DFT results

Task: estimate the PBE0@PBE result for B4 zinc(II) oxide.
Answer: calculated bandgap 3.19 eV
Experimentally, it has a band gap of 3.4 eV (298 K).

Q: What does PBE+D3(BJ) give for Ag replacing Mg in CaMgF4 (calcium magnesium fluoride) (Cmmm) (sublattice concentration 1/4) (remark: doubtful: it includes the strain energy of another functional's geometry)?
A: The substitutional energy is 7.21 eV.

Q: What does DFT-PBEsol give for a sheet of Ge3Si3P4As2?
A: The unit-cell parameter a is 3.605 angstrom, the unit-cell edge length b is 20.95 angstrom and the thickness d from the bottommost to the topmost atom is 4.982 angstrom.

Task: estimate the DFT-PBEsol result for MoWPt3Au3 intermetallic (I4mm).
Answer: average DOS within approximately ±0.4 eV of the Fermi level 1.489 states/eV per atom

Task: estimate the PBE+D4 result for anti-Ruddlesden-Popper Sr4Sb2O(1 0 0) (12.3 Å thick) (remark: doubtful: it includes the strain energy of another functional's geometry).
Answer: specific surface energy 0.84 J/m^2

Task: estimate the DFT-r2SCAN result for neutral Li at an interstitial site in In4AlAsP4 (Cm) (supercell of 30 atoms).
Answer: calculated maximum gap around the Fermi energy 1.123 eV and calculated E_gap (HOMO-LUMO) 0.000 eV

Task: estimate the DFT-r2SCAN result for Ti3Nb2Ru5 intermetallic (P2/m).
Answer: unit-cell parameter a 6.933 angstrom, unit-cell edge length b 3.098 angstrom, c-axis lattice parameter 6.972 angstrom, calculated density 9.257 g/cm³, mean nearest-neighbour distance 2.669 angstrom and angle between the a and c axes of the conventional cell 90.39 deg

Q: What does r2SCAN+D3(BJ) give for indium gallium zinc oxide (R3m)?
A: The formation energy per atom is -1.91 eV per atom.

Task: estimate the DFT-PBE result for GeSiO4(0 1 0) (P21/c) (6.6 Å thick).
Answer: E_vac − E_CBM 5.57 eV

Q: What does DFT-PBE give for In2PSb(11-20) (R3m) (6.6 Å thick)?
A: The ionization potential (IP) is 4.83 eV.

Q: What does HSE06@PBE give for baddeleyite-type hafnium dioxide(0 1 0) (7.7 Å thick)?
A: The calculated minimum direct energy gap is 3.348 eV.
Measurements on bulk HfO2 (monoclinic, P21/c) find a smallest direct gap of 5.61 eV (powder, 300 K, diffuse reflectance).

Task: estimate the LDA+U result for a 2D sheet of H2MnO2.
Answer: maximum site-projected spin moment 4.504 μB

Q: What does DFT-PBE give for HfSnSi2O8 (Fmm2) (remark: doubtful)?
A: The orientationally averaged effective hole mass (harmonic average) is 2.255 m_0.

Task: estimate the DFT-PBE result for a (10-10) slab of Li2RhPtGa4 intermetallic (R-3m) (6.3 Å thick).
Answer: mean nearest-neighbour distance 2.581 angstrom, slab thickness between the outermost nuclei 5.771 angstrom and minimum nearest-neighbour distance 2.452 angstrom

Q: What does HSE06@PBE give for a neutral O vacancy (site 2 of 3) in tantalum(V) oxide (Cmmm) (supercell of 28 atoms)?
A: The calculated maximum gap around the Fermi energy is 2.514 eV and the calculated E_gap (HOMO-LUMO) is 1.500 eV.
Measurements on undoped Ta2O5 (phase not stated) find a band gap of 3.9 eV.

Task: estimate the DFT-r2SCAN result for a neutral N vacancy in epsilon-Ti2N (P42/mnm) (24-atom cell, Ti-rich).
Answer: E_form 0.18 eV

Task: estimate the DFT (LDA) result for a (11-20) slab of ZrVC2 (zirconium vanadium carbide) (R-3m) (7.8 Å thick) (remark: doubtful: it includes the strain energy of another functional's geometry).
Answer: specific surface energy 3.25 J/m^2

Q: What does DFT-PBE give for neutral H at an interstitial site in MgCdSe2 (magnesium cadmium selenide) (P3m1) (supercell of 36 atoms) (remark: doubtful: the moment doesn't fit the electron count, so bands are partly filled on this k-mesh)?
A: The M_tot per cell is 0.750 μB and the maximum site-projected spin moment is 0.053 μB.

Q: What does DFT-HSE06 give for rock-salt SrSe (Fm-3m)?
A: The calculated bandgap is 3.03 eV.
In experiments on it, the band gap is 3.81 eV (NaCl type, single crystal, 2 K, indirect, X conduction band to Gamma valence band).

Task: estimate the optB86b-vdW result for the (001) surface of rutile SnO2 (P42/mnm) (9.7 Å film) (remark: doubtful: it includes the strain energy of another functional's geometry).
Answer: specific surface energy 2.13 J/m^2

Task: estimate the B3LYP result for α-cristobalite-like carbon dioxide(0 0 1) (P41212) (4.2 Å thick).
Answer: calculated minimum direct energy gap 7.660 eV

Q: What does DFT (LDA) give for HfZr intermetallic (P-6m2)?
A: The average DOS within approximately ±0.4 eV of the Fermi level is 1.037 states/eV per atom.

Task: estimate the DFT-r2SCAN result for In replacing Sn (site 1 of 4) in Sn4GeSi3 (R3m) (doped with 25% indium and biaxially strained by +1% in the (0001) plane).
Answer: average DOS within approximately ±0.4 eV of the Fermi level 0.208 states/eV per atom

Task: estimate the WC result for neutral Li at an interstitial site in w-boron nitride (P63mc) (B-rich chemical potentials, 48 atoms per supercell, biaxial ε∥ = +1.5% in (0001)) (remark: doubtful: it includes the strain energy of another functional's geometry).
Answer: E_form 6.87 eV

Q: What does PBE+D3(BJ) give for alpha-quartz silicon dioxide(0001) (9.2 Å thick)?
A: The E_vac − E_CBM is 4.29 eV.
Measurements on SiO2 (phase not stated) find an electron affinity of 0.9 eV.

Task: estimate the r2SCAN+D3(BJ) result for a sheet of HfTaSSe3 (Cm) (2 layers).
Answer: average DOS within approximately ±0.2 eV of the Fermi level 0.326 states/eV per atom

Task: estimate the r2SCAN+rVV10 result for a 2D sheet of SnSb2Te4 (R-3m) (2 monolayers).
Answer: ionization potential (IP) 4.73 eV

Task: estimate the revTPSS result for a 2D sheet of SnGeCr2Te6 (remark: doubtful: it includes the strain energy of another functional's geometry).
Answer: mixing enthalpy ΔH_mix with respect to GeCrTe3 and SnCrTe3 in the same 2D structure 3.525 meV atom⁻¹

Q: What does DFT-PBEsol give for a (001) film of CaCl2 (about 10 Å thick, with Mg for the outermost Ca)?
A: The mean nearest-neighbour distance is 2.483 angstrom, the thickness d from the bottommost to the topmost atom is 8.144 angstrom and the nearest-neighbour separation between a substitutional atom and the host film is 2.356 angstrom.

Q: What does DFT-PBEsol give for hexagonal lanthanum(III) chloride(10-10) (13.2 Å thick)?
A: The ionization potential (IP) is 7.68 eV.

Task: estimate the optB88-vdW result for the (11-20) surface of ZrSiC2 (R3m) (9.9 Å film).
Answer: E_vac − E_CBM 2.82 eV

Task: estimate the MACE-MPA-0 (machine-learned potential) result for a (0 1 0) slab of In2GaSb3 (indium gallium antimonide) (Imm2) (20.7 Å thick).
Answer: specific surface energy 0.41 J/m^2